Simulation summary

[hybrid DFT (HSE06)] GaAu2Zr (Fm-3m, no. 225), Cd incorporated on the Au sublattice (CdAu), substitution level 1/16: density of states within about 0.4 eV of the Fermi level = 0.296 states/eV per atom
[DFT-PBEsol] Pd14MnMg (P4/mmm, no. 123), neutral Pd-site vacancy (VPd) (site 5 of 5), 32-atom supercell, elemental reference states: formation energy = 1.6 eV
[DFT (r2SCAN)] Ir3Fe2Ni2 (Cmcm) (remark: doubtful): energy of mixing from Ir3Ni4 and Ir3Fe4 in the I4/mmm structure = -41.13 meV/atom
[MACE-MPA-0 (machine-learned potential)] Al5AgNiRhCo2 (Amm2, no. 38): shear modulus (Hill average) = 59.34 GPa, Young's modulus (Hill average) = 158.9 GPa, highest zone-centre vibration of the computed cell = 359.5 cm⁻¹, Poisson's ratio (Hill average) = 0.339, longitudinal speed of sound in a polycrystal = 6.040 km/s, transverse speed of sound in a polycrystal = 2.978 km/s
[HISS] MgCd2O3 (Cc), (010) surface, 10.4 Å film: electron affinity = 3.8 eV
[DFT (r2SCAN)] CrPd4, (001) film, about 8 Å thick, with Ta for the outermost Cr: density of states within about 0.2 eV of the Fermi level = 0.687 states/eV per atom, spin polarisation near the Fermi level = -2.42 %, largest spin moment on one atom = 3.634 μB
[hybrid DFT (HSE06)] Sn2SiGe3 (Pmm2, no. 25), P incorporated on the Ge sublattice (PGe) (next to 2 Ge and 2 Si), substitution level 1/12: density of states within about 0.4 eV of the Fermi level = 0.151 states/eV per atom
[DFT (r2SCAN)] SnInSb (P3m1, no. 156): density of states within about 0.4 eV of the Fermi level = 0.367 states/eV per atom
[hybrid DFT (HSE06)] Sr2Au2PAs (P-6m2), neutral Au vacancy (next to 3 P), 24-atom cell: computed gap between filled and empty levels = 0.000 eV
[DSH] Zn5SSe3Te (R3m, no. 160), As incorporated on the S sublattice (AsS), substitution level 1/4 (remark: doubtful: the k-mesh, or the interpolation on it, may be too coarse): computed widest gap near the Fermi level = 1.614 eV
[PET-OMat-S (machine-learned potential)] Ga2Ti6C (Fm-3m, no. 225): formation energy = -0.5 eV/atom
[SevenNet-l3i5 (machine-learned potential)] Ni2TaHf3 (Fmm2, no. 42) (remark: without LO-TO splitting): highest zone-center phonon = 238 cm-1
[DFT-PBEsol] Pd8Mg (I4/mmm, no. 139), (100) slab, 12.4 Å thick film: density of states within about 0.2 eV of the Fermi level = 1.411 states/eV per atom
[BLYP] Sr2Cu3O5 (Cmmm), (100) surface, 7.8 Å film (remark: doubtful: it includes the strain energy of another functional's geometry): surface energy = 0.7 J/m2
[HISS] SnSi3CGe3 (R3m, no. 160), (11-20) slab, 7.6 Å thick film (remark: doubtful: this k-mesh is coarse for a metal): ionization potential = 5.2 eV
[r²SCAN+D3(BJ)] BiIrO4 (P21/c, no. 14): formation energy = -1.0 eV/atom
[MACE-MPA-0 (machine-learned potential)] Ni3GeSe4 (I-42m, no. 121): volume = 20 Å³/atom
[hybrid DFT (HSE06)] CuAuRh2Sc4 (R-3m, no. 166), (10-10) slab, 5.3 Å thick film: density of states within about 0.2 eV of the Fermi level = 0.612 states/eV per atom
[DFT-PBEsol] Al3Ru5Ti2 (P-1, no. 2), Cd incorporated on the Al sublattice (CdAl) (site 1 of 2), substitution level 1/9: density of states within about 0.4 eV of the Fermi level = 0.662 states/eV per atom
[rVV10] In3Se2S (C2/m, no. 12), I incorporated on the S sublattice (IS), substitution level 1/6: substitution energy = 0.4 eV
[hybrid DFT (HSE06)] CaCdO2 (P4/mmm): computed band gap = 0.0 eV [expt.: Cd0.5Ca0.5O (alloy, Fm-3m): optical gap = 2.83 eV]
[rev-vdW-DF2] Zn2SrGe2 (P4/nmm, no. 129), (100) slab, 8.7 Å thick film: work function = 4.0 eV
[HSE12s] La6IrCoPt2 (R3), Sr substituting for La (site 2 of 2), 1 in 24: density of states within about 0.4 eV of the Fermi level = 0.641 states/eV per atom
[mBJ] Hg6TeSSe4 (Cm, no. 8) (remark: doubtful: so small a gap may close between the k-points): computed band gap = 0.1 eV